First-principles data

When Mg₂Zn₅STe₆ (R3m) is calculated with r²SCAN, the reciprocal of the direction-averaged inverse hole effective mass is 0.351 m_e.
When Sr2TlTaO6 (Fm-3m) is calculated with HSE, the compression modulus is 155 GPa.
We ran HSE06+D3(BJ) on Nb₂Se (P4/nmm) and found that its volume is 17.3 Å^3/atom. As measured, Nb2Se (C2/m) has a volume of 18.51 Å³/atom (diffraction).
When ScRhPdCd (F4̄3m) is calculated with r²SCAN+rVV10, the volume is 16.4 Å^3/atom.